Computed values

HSE06 hybrid DFT run on Pt8Li in I4/mmm, tetragonal finished: average volume per atom = 15 Å^3/atom
GGA-PBEsol run on Rh3Zn2In in P4/mmm, tetragonal finished: average volume per atom = 14 Å^3/atom
r²SCAN+SOC run on MgZn3S4 in P-43m finished: average volume per atom = 20 Å^3/atom
GGA-PBEsol run on HfCuIr2Co2Al2 in P-4m2, tetragonal finished: average volume per atom = 13 Å^3/atom
rVV10 run on CCl3F3Sn in C2/m, monoclinic finished: average volume per atom = 23 Å^3/atom
GGA-PBEsol run on ScPt2Co in P4/mmm, tetragonal finished: average volume per atom = 15 Å^3/atom
rev-vdW-DF2 run on HfTe2 (hafnium ditelluride) in P63mc, hexagonal, +0.8% biaxial strain in the (0001) plane finished: average volume per atom = 31 Å^3/atom
r2SCAN meta-GGA run on MgGeBi2 in P4/mmm finished: average volume per atom = 26 Å^3/atom
r2SCAN meta-GGA run on Cu5SnSi in P4/mmm, tetragonal, -2% uniaxial strain along [110] finished: average volume per atom = 14 Å^3/atom
GGA-PBEsol run on KRhSe2 in R-3m finished: average volume per atom = 22 Å^3/atom
r2SCAN meta-GGA run on CsRbAg6Te4 in C2/m, monoclinic finished: average volume per atom = 38 Å^3/atom
CAM-B3LYP run on zinc-blende gallium nitride in F-43m, cubic, +1.6% uniaxial strain along [110] finished: average volume per atom = 11 Å^3/atom [experiment: unstrained GaN (P63mc): volume 11.52 Å³/atom (diffraction)]
N12 run on cubic calcium metasilicate perovskite, at 3 GPa finished: average volume per atom = 9 Å^3/atom [experiment: CaSiO3 (P-1) at ambient pressure: volume 13.36 Å³/atom (diffraction)]
PET-OMAD-S (machine-learned potential) run on CdPb4S5 in I4/mmm, tetragonal, +1% uniaxial strain along [100] finished: average volume per atom = 25 Å^3/atom
GGA-PBEsol run on Sc2Pt8Bi in P4/mmm, tetragonal finished: average volume per atom = 17 Å^3/atom
PET-OMAD-S+D3(BJ) (machine-learned potential) run on RbHg2ScTe4 in I222 finished: average volume per atom = 33 Å^3/atom